Crystal	Symmetry	Theory	Remark	ΔH$_f$ [eV per atom]	experimental value
nickel orthotellurate (Ni$_3$TeO$_6$)	#146	HSE06+D3	D3 may have made this false	-1.35	formation enthalpy = -1265 kJ/mol (powder, 298 K, transpiration vapour pressure)
Cs2CrO4	Pnma	PBE0	-	-1.87	formation enthalpy = -341.45 kcal/mol (298.15 K, solution calorimetry)
rock-salt sodium fluoride	-	BEEF-vdW	-	-2.87	formation enthalpy = -573.65 kJ/mol (298.15 K)
Mn$_3$Al$_2$Si$_3$O$_{12}$	#230	RPBE	-	-2.25	formation enthalpy = -5695 kJ/mol (polycrystal)